## Ag8SF6 (R-3), +0.5% biaxial strain in the (10-10) plane
r2SCANh+SOC results
theoretical E_g: 0.97 eV

## Si2Ge3C (Imm2, #44), +1% (001) biaxial strain
DFT (r2SCAN) results
average volume per atom: 18.1 Å^3/atom

## In3AlAs2Sb2 (P3m1, #156), pressurized to 6 GPa
DFT-PBEsol results
average volume per atom: 27.1 Å^3/atom

## CsRbGeBr4 (I4mm, #107), +2% biaxial strain in (110), no Poisson relaxation
HSEsol results
theoretical E_g: 1.77 eV

## YCo2P2 (I4/mmm)
SevenNet-l3i5 (machine-learned potential) results
C44: 82.53 GPa
Hill-averaged Poisson ratio: 0.287
longitudinal acoustic velocity (polycrystalline average): 6.280 km s⁻¹
transverse sound velocity v_t of the polycrystalline aggregate: 3.433 km s⁻¹
θ_D^el: 473.5 K

## K5AuI2Br2 (Cm, #8)
r2SCAN+rVV10 results
average volume per atom: 38.2 Å^3/atom

## Au2AgCoIn2 (P-4m2, #115)
DFT (r2SCAN) results
remark: not the ground state
formation energy per atom: 0.02 eV atom⁻¹

## YZnAsS (R-3m, #166)
r2SCAN+rVV10 results
theoretical E_g: 0.53 eV

## KNaCu2Se2 (P-3m1, #164)
DFT-PBEsol results
remark: without LO-TO splitting
highest-frequency Γ mode without LO–TO splitting: 207 cm-1

## Ti2V (Cmcm, #63)
DFT-PBEsol results
lowest optical-branch frequency at the BZ center (negative for an imaginary mode): 76.87 cm-1

## vacancy-ordered double perovskite rubidium hexabromostannate(IV), +0.75% (001) biaxial strain
PBE0@PBE results
theoretical lowest direct band-gap energy E_dir: 3.050 eV

## YInAl2N4 (I-4, #82)
DFT-PBEsol results
remark: doubtful
hole effective mass (harmonic mean over directions): 1.336 m0

## Cd4Pb2SSe5 (P3m1, #156)
DFT-PBEsol results
remark: doubtful
relative permittivity ε_r (electronic contribution, averaged over directions): 8.013
long-wavelength refractive index n_∞ averaged over polarisation directions: 2.831

## CoNiPd (Imm2, #44)
EAM (force field) results
remark: without LO-TO splitting
highest-frequency Γ mode without LO–TO splitting: 245 cm-1

## wurtzite beryllium telluride, pressurized to 2 GPa
DFT-PBEsol results
average volume per atom: 21.4 Å^3/atom

## Zr2PdSi2 (Immm, #71)
PET-OMat-S (machine-learned potential) results
lowest optical-branch frequency at the BZ center (negative for an imaginary mode): 117.2 cm-1

## ZrPd2 (I4/mmm, #139), at the lattice parameters of TiPd2
hybrid DFT (HSE06) results
remark: doubtful
mean Fermi velocity ⟨v_F⟩: 4.750 10⁵ m/s

## krypton (P63/mmc, #194), pressurized to 3 GPa
vdW-DF3-opt1 results
lowest optical-branch frequency at the BZ center (negative for an imaginary mode): 48.38 cm-1

## LaY2NC2 (P-3m1), +1% biaxial strain in the (0001) plane
hybrid DFT (HSE06) results
remark: without LO-TO splitting
highest-frequency Γ mode without LO–TO splitting: 473 cm-1

## AgZrZn2 (P4/mmm, #123)
r2SCAN+SOC results
average volume per atom: 16.9 Å^3/atom

## Ca2TeF2 (Fmmm)
DFT (r2SCAN) results
static dielectric constant: 14.0

## BaGeAs2O8 (C2/m)
MACE-MPA-0 (machine-learned potential) results
formation energy per atom: -1.87 eV atom⁻¹

## KAs4O6Br (P6/mmm, #191)
DFT-PBEsol results
remark: without LO-TO splitting
highest-frequency Γ mode without LO–TO splitting: 786 cm-1

## Cd2SiS4 (I-42m, #121), +2% axial strain in the [100] direction
DFT-PBEsol results
average volume per atom: 24.1 Å^3/atom

## Ti4PtZn (Cmmm, #65), at the lattice parameters of Hf4PtZn
hybrid DFT (HSE06) results
DOS within ~0.2 eV of E_F: 0.655 states/eV per atom

## NiAuIn (Imma), +3% uniaxial strain along [010]
DFT-PBEsol results
DOS within ~0.2 eV of E_F: 0.437 states/eV per atom
E(ε) − E(0): 3.597 meV per atom
σ_uniaxial (tensile > 0): 2.227 GPa

## Hf2RuCu (Fm-3m, #225)
PBEsol+SOC results
DOS within ~0.2 eV of E_F: 0.747 states/eV per atom

## MgFeF6 (R-3)
DFT-PBEsol results
remark: doubtful: two programs disagree under PBEsol
average volume per atom: 12.7 Å^3/atom

## BeAg2SnTe4 (I-42m, #121), under +1.5% shear between [100] and [001]
DFT (r2SCAN) results
lowest optical-branch frequency at the BZ center (negative for an imaginary mode): 37.94 cm-1

## In2CuO4 (P4/ncc, #130)
hybrid DFT (HSE06) results
remark: not the ground state
average volume per atom: 12.0 Å^3/atom
experiment: In2CuO4 (I4/mmm): volume = 13.51 Å³/atom (diffraction)

## Zr3Pd4Bi2As2 (I-42m, #121)
hybrid DFT (HSE06) results
electron band mass: 0.24 m0

## LiNbO3-type ZnTiO3 (R3c), -4.5% uniaxial strain along [0001], other dimensions held
DFT-PBEsol results
E(ε) − E(0): 17.88 meV per atom
σ_uniaxial (tensile > 0): -12.92 GPa